Within PBEsol, 2H-AgCoO2 (biaxial ε∥ = +2.25%, (0001) plane) (remark: without LO-TO splitting) is found to have a highest Γ-point phonon frequency of 643 1/cm.
InGaSb2 (R-3m) was studied in PBEsol (remark: without LO-TO splitting), where its highest Γ-point phonon frequency equals 121 1/cm.
zinc-blende GaP (F-43m) was studied in PBE (remark: without LO-TO splitting), where its highest Γ-point phonon frequency equals 344 1/cm. In the lab, GaP (F-43m) shows a highest zone-centre phonon of 364.2 cm⁻¹ (far-infrared ellipsometry).
Within PET-MAD-S 1.6 (machine-learned potential), HfN (P6_3/mmc) ([0001] axis strained uniaxially by +1.6%) (remark: without LO-TO splitting) is found to have a highest Γ-point phonon frequency of 603 1/cm.
ZrCuP (P-62m) was studied in SevenNet-l3i5 (machine-learned potential) (remark: without LO-TO splitting), where its highest Γ-point phonon frequency equals 277 1/cm.
Li2NbBiO6 (R3) was studied in PBE (remark: without LO-TO splitting), where its highest Γ-point phonon frequency equals 701 1/cm.
MnCo2NiB2 (Cm) was studied in PET-OMat-S (machine-learned potential) (remark: without LO-TO splitting), where its highest Γ-point phonon frequency equals 531 1/cm.
NiSiAs (F-43m) was studied in MACE-MPA-0 (machine-learned potential) (remark: without LO-TO splitting), where its highest Γ-point phonon frequency equals 221 1/cm.
MnV2RuO6 (R3) was studied in PET-OMat-S (machine-learned potential) (remark: without LO-TO splitting), where its highest Γ-point phonon frequency equals 562 1/cm.
In7N2P3As2 (Imm2) was studied in PET-OMat-S (machine-learned potential) (remark: without LO-TO splitting), where its highest Γ-point phonon frequency equals 398 1/cm.
Ge2SSe (R-3m) (pressure: 4 GPa) was studied in PET-OMAD-S (machine-learned potential) (remark: without LO-TO splitting), where its highest Γ-point phonon frequency equals 201 1/cm.
Within PBEsol, Li2PdO2 (Immm) ([010] axis strained uniaxially by -0.75%) (remark: without LO-TO splitting) is found to have a highest Γ-point phonon frequency of 635 1/cm.